Calculations on Er₂OBr₃ in C2/m, #12 with r2SCAN+rVV10 yield an energy of formation of -2.60 eV/atom.
With r2SCAN, we obtain for Li₆Tl₃In in P2₁/m, #11 a plasma frequency of 4.85 eV, a rms Fermi velocity of 7.57 ×10⁵ m/s, a resistivity times mean free path of 16.8 ×10⁻¹⁶ Ω m², a lowest plasma frequency of 4.45 eV, a highest plasma frequency of 5.27 eV and a resistivity times mean free path along best axis of 14.7 ×10⁻¹⁶ Ω m².
Calculations on C₆H₈N₂NiO₄S in Cmcm, #63 with r2SCAN+rVV10 yield a net moment of 0.00 μB/atom.
Calculations on Y₂Pd₃CuSn₄ in P4̄m2, #115 with r2SCAN yield a nearest neighbours (Pd–Sn) of 2.57 Å, a nearest neighbours (Cu–Sn) of 2.62 Å and a nearest neighbours (Y–Sn) of 3.31 Å.
Calculations on Sr₂BiCoO₆ in I4/m, #87 with r2SCAN+U yield a volume of 13.2 Å³/atom.
With HSE06, we obtain for AlH3 in R-3c a calculated band gap of 3.46 eV. As measured, it has an optical gap of 3.72 eV (powder, UV-vis diffuse reflectance absorption edge).
With r2SCAN, we obtain for strontium stannate in R3̄, #148 a field gradient Vzz (Sr) of 0.90 ×10²¹ V/m², a field gradient's asymmetry (Sr) of 0.00, a quadrupole coupling size (Sr) of 6.66 MHz, a highest NQR line (Sr) of 1.11 MHz, a field gradient Vzz (Sn) of 1.97 ×10²¹ V/m² and a field gradient's asymmetry (Sn) of 0.00. In experiments on SrSnO3 (Pnma), the field gradient asymmetry is 0.73 (for Sr, by nuclear magnetic resonance) and the quadrupole coupling is 31.6 MHz (for Sr, for ⁸⁷Sr, by nuclear magnetic resonance).
With r2SCAN, we obtain for La5Al2Bi in I4/mcm a mean Bader charge (La) of 0.97 e, a mean Bader charge (Al) of -1.53 e and a mean Bader charge (Bi) of -1.77 e.